[r²SCAN] scandium tantalate [I-4m2]: frequency shift per unit pressure of the highest Gamma-point phonon = 2.73 cm⁻¹ per GPa, mode Grüneisen parameter γi for the highest zone-centre optical mode = 0.69, dω/dP of the highest Raman-active mode = 2.73 cm⁻¹ per GPa, min. mode Gruneisen parameter at Γ (wavenumbers over 50 cm⁻¹) = -1.85, bulk modulus under hydrostatic pressure = 173 GPa, highest Γ-point phonon frequency without LO–TO splitting = 685 1/cm
[r²SCAN] K2Na(BF4)F2 [I-42m]: frequency shift per unit pressure of the highest Gamma-point phonon = 4.15 cm⁻¹ per GPa, mode Grüneisen parameter γi for the highest zone-centre optical mode = 0.12, dω/dP of the highest Raman-active mode = 4.15 cm⁻¹ per GPa, min. mode Gruneisen parameter at Γ (wavenumbers over 50 cm⁻¹) = 0.12, bulk modulus under hydrostatic pressure = 31 GPa, highest Γ-point phonon frequency without LO–TO splitting = 1069 1/cm
[r²SCAN] Li2Ca2(CO3)3 [R3]: frequency shift per unit pressure of the highest Gamma-point phonon = 5.59 cm⁻¹ per GPa, mode Grüneisen parameter γi for the highest zone-centre optical mode = 0.18, dω/dP of the highest Raman-active mode = 5.59 cm⁻¹ per GPa, min. mode Gruneisen parameter at Γ (wavenumbers over 50 cm⁻¹) = -1.33, bulk modulus under hydrostatic pressure = 47 GPa
[r²SCAN] LaPt2CdIn [I-4m2]: frequency shift per unit pressure of the highest Gamma-point phonon = 3.32 cm⁻¹ per GPa, mode Grüneisen parameter γi for the highest zone-centre optical mode = 2.17, dω/dP of the highest Raman-active mode = 3.32 cm⁻¹ per GPa, min. mode Gruneisen parameter at Γ (wavenumbers over 50 cm⁻¹) = 1.96, bulk modulus under hydrostatic pressure = 104 GPa
[GGA-PBEsol] β-palladium hydride: frequency shift per unit pressure of the highest Gamma-point phonon = 28.09 cm⁻¹ per GPa, mode Grüneisen parameter γi for the highest zone-centre optical mode = 36.4, min. mode Gruneisen parameter at Γ (wavenumbers over 50 cm⁻¹) = 36.4, bulk modulus under hydrostatic pressure = 203 GPa, highest Γ-point phonon frequency without LO–TO splitting = 156 1/cm
[r²SCAN] Ni3CdN [Pm-3m]: frequency shift per unit pressure of the highest Gamma-point phonon = 5.91 cm⁻¹ per GPa, mode Grüneisen parameter γi for the highest zone-centre optical mode = 2.33, min. mode Gruneisen parameter at Γ (wavenumbers over 50 cm⁻¹) = 1.49, bulk modulus under hydrostatic pressure = 202 GPa, highest Γ-point phonon frequency without LO–TO splitting = 511 1/cm
[r²SCAN] 3R-copper indium oxide: frequency shift per unit pressure of the highest Gamma-point phonon = 6.19 cm⁻¹ per GPa, mode Grüneisen parameter γi for the highest zone-centre optical mode = 1.23, dω/dP of the highest Raman-active mode = 6.19 cm⁻¹ per GPa, min. mode Gruneisen parameter at Γ (wavenumbers over 50 cm⁻¹) = -0.08, bulk modulus under hydrostatic pressure = 133 GPa
[r²SCAN] α-quartz SiO2 [P3221]: frequency shift per unit pressure of the highest Gamma-point phonon = -3.36 cm⁻¹ per GPa, mode Grüneisen parameter γi for the highest zone-centre optical mode = -0.11, dω/dP of the highest Raman-active mode = -3.36 cm⁻¹ per GPa, min. mode Gruneisen parameter at Γ (wavenumbers over 50 cm⁻¹) = -0.52, bulk modulus under hydrostatic pressure = 39 GPa, highest Γ-point phonon frequency without LO–TO splitting = 1163 1/cm; vs experimental value: highest zone-centre phonon 1157 cm⁻¹ (1.5 K, infrared reflectivity fit)
[r²SCAN] BaBe2N2 [I4/mcm]: frequency shift per unit pressure of the highest Gamma-point phonon = 11.22 cm⁻¹ per GPa, mode Grüneisen parameter γi for the highest zone-centre optical mode = 1.09, dω/dP of the highest Raman-active mode = 11.22 cm⁻¹ per GPa, min. mode Gruneisen parameter at Γ (wavenumbers over 50 cm⁻¹) = -2.49, bulk modulus under hydrostatic pressure = 98 GPa, highest Γ-point phonon frequency without LO–TO splitting = 1001 1/cm